compound, symmetry, theory, result, observed
monoclinic Ti2Se3, #11, HSE06, max. abs. magnetic moment per Ti atom (within atomic spheres) 0.73 μ_B, -
orthorhombic In2CuBa, #63, r2SCAN, Re ε_r at 633 nm wavelength -0.41; dielectric loss factor ε″ at 633 nm wavelength 17, -
orthorhombic AuRb5OBr2, #63, r²SCAN+rVV10, electric field gradient V_zz at O -0.75 ×10²¹ V/m²; EFG asymmetry parameter η at the O site 0.69; absolute value of eQV_zz/h at the oxygen nucleus 0.466 MHz; O NQR frequency ν_NQR (highest line) 0.130 MHz; electric field gradient V_zz at Br -2.77 ×10²¹ V/m²; EFG asymmetry parameter η at the Br site 0.89, -
Hf3IrAl3Si2, P-62m, r2SCAN, imaginary part of the dielectric constant due to interband transitions at 3 eV 20; imaginary part of the dielectric constant due to interband transitions at 5 eV 11, -
monoclinic InMg2La2, #12, r2SCAN, elastic modulus c46 6.1 GPa, -
TaPtGa, P63/mmc, r2SCAN, Ta 5d projected DOS at the Fermi level (states/eV per Ta atom) 1.10; Pt 5d projected DOS at the Fermi level (states/eV per Pt atom) 0.35; Ga 4s projected DOS at the Fermi level (states/eV per Ga atom) 0.021; Ga 4p projected DOS at the Fermi level (states/eV per Ga atom) 0.23, -
Sn6SbTe3S2, C2/m, r²SCAN+rVV10, g(E_F) 0.33 per eV per atom, -
rhombohedral SiP, #160, r²SCAN+rVV10, cell volume per atom 21 Å³/atom, "SiP (Cmc21): volume 20.64 Å³/atom (293 K, diffraction)"
K2Be2Si3O9, P21/c, r2SCAN, K/μ 1.58; longitudinal acoustic velocity 7.44 km/s; transverse wave speed c_T 4.36 km/s; mean sound speed 4.83 km/s; Θ_D 615 K; minimal lattice thermal conductivity (k_min) 1.6 W/(m·K), -
cubic AgPdMg4, #216, r2SCAN, Drude plasma frequency 4.79 eV; square root of the mean-square Fermi velocity 6.93 ×10⁵ m/s; ρλ 16.5 ×10⁻¹⁶ Ω m², -
tetragonal Cr2MnF8, #121, r²SCAN+U, electric field gradient V_zz at Mn 2.88 ×10²¹ V/m²; EFG asymmetry parameter η at the Mn site 0.00; absolute value of eQV_zz/h at the manganese nucleus 23.0 MHz; Mn NQR frequency ν_NQR (highest line) 6.90 MHz; electric field gradient V_zz at Cr 1.45 ×10²¹ V/m²; EFG asymmetry parameter η at the Cr site 0.53, -
Y2MnSi2, C2/m, r2SCAN, Y 4d projected DOS at the Fermi level (states/eV per Y atom) 0.20; Mn 3d projected DOS at the Fermi level (states/eV per Mn atom) 0.14; Si 3p projected DOS at the Fermi level (states/eV per Si atom) 0.051, -